First-principles data

Calculations on GeSi11 (#146) with GFN1-xTB (tight binding) (remark: without LO-TO splitting) yield an ω_max(Γ) of 441 cm^-1.

With CHGNet 0.3.0 (machine-learned potential), we obtain for carbon (C) (#166) (starting from R-3m structure 1) (remark: doubtful: it includes the strain energy of another functional's geometry) a structural energy difference relative to the P63/mmc form of -5.74 meV per atom.

With PBE, we obtain for ZrNb2N3 (#71) ((100) in-plane biaxial strain of +2.4%) an average volume per atom of 11.6 Å^3/atom.

Calculations on In4Ga3P7 (#160) with PBE yield a hole effective mass (harmonic mean over directions) of 0.140 m_e.

With r2SCAN, we obtain for Ga3Al3N4Sb2 (#156) a D(E) averaged from about 0.4 eV below to about 0.4 eV above E_F of 0.187 states/eV per atom.

With PBE, we obtain for Ti8Al4CN3 (#10) (biaxially strained by +3% in the (001) plane, cell otherwise fixed) a calculated band gap of 0.00 eV.

With LDA, we obtain for zinc(II) oxide (ZnO) (#129) a frequency of the lowest Γ-point optical mode (negative values denote imaginary frequencies) of -238.8 cm^-1.

Calculations on Mg3Ag4In (R-3m) (+0.5% biaxial strain in the (0001) plane) with PBEsol yield an average volume per atom of 18.1 Å^3/atom.

With r2SCAN+D3(BJ), we obtain for Al2AsSb (#156) (biaxially strained by -3% in the (0001) plane, cell otherwise fixed) a calculated band gap of 0.87 eV.

With PBE, we obtain for YHF (#216) a ΔE_f of -1.94 eV per atom.

Calculations on antifluorite lithium sulphide ((001) in-plane biaxial strain of -1%) with PBEsol (remark: without LO-TO splitting) yield an ω_max(Γ) of 397 cm^-1. Measurements on unstrained Li2S (Fm-3m) find a highest zone-centre phonon of 373 cm⁻¹ (powder, Raman spectroscopy).

With LDA, we obtain for ScVW (#74) (remark: doubtful) an average volume per atom of 16.6 Å^3/atom.

With LAK, we obtain for InBN2 (#156) a hole effective mass (harmonic mean over directions) of 0.478 m_e.

Calculations on In (I41/amd) with vdW-DF-cx yield an average volume per atom of 27.5 Å^3/atom. Measurements on In (I4/mmm) find a volume of 25.49 Å³/atom (diffraction).

With PBEsol, we obtain for Al3GaBi4 (#215) (biaxially strained by +1% in the (001) plane, cell otherwise fixed) a strain energy E_s of 1.649 meV per atom and an average in-plane stress (tensile positive) of 0.916 GPa.

Calculations on Ga4N3P (#156) with GFN1-xTB (tight binding) yield an average volume per atom of 15.6 Å^3/atom.

Calculations on LiLa2FeO6 (#148) with r2SCAN yield an average volume per atom of 11.2 Å^3/atom.

With PBE, we obtain for TiVSi4 (#22) (under 6 GPa pressure) a D(E) averaged from about 0.2 eV below to about 0.2 eV above E_F of 0.325 states/eV per atom.

With PBE, we obtain for InLiO (P4/mmm) a D(E) averaged from about 0.2 eV below to about 0.2 eV above E_F of 0.159 states/eV per atom.

Calculations on NaRb3H4 (#47) (+1% uniaxial strain parallel to [010]) with PBE yield a longest Rb–X distance (X = first-shell neighbor) of 3.088 angstrom and a strain averaged over the two transverse directions of -0.172 %.

With PBEsol, we obtain for GeSi5 (#156) (lattice fixed to that of SnSi5) a calculated band gap of 0.54 eV.

Calculations on PbSnPF (#38) with rev-vdW-DF2 yield an a of 3.813 angstrom, a unit cell dimension b of 3.783 angstrom, a unit cell dimension c of 12.88 angstrom, a mass density of 6.716 g/cm3 and an average nearest-neighbor distance of 2.636 angstrom.

With SevenNet-0 (machine-learned potential), we obtain for TiTaO4 (I-4m2) (-1.5% uniaxial strain along [100]) an average volume per atom of 12.6 Å^3/atom.

Calculations on Sr2TiNbO6 (#123) ((001) in-plane biaxial strain of +1.5%) with r2SCAN yield a frequency of the lowest Γ-point optical mode (negative values denote imaginary frequencies) of 29.92 cm^-1.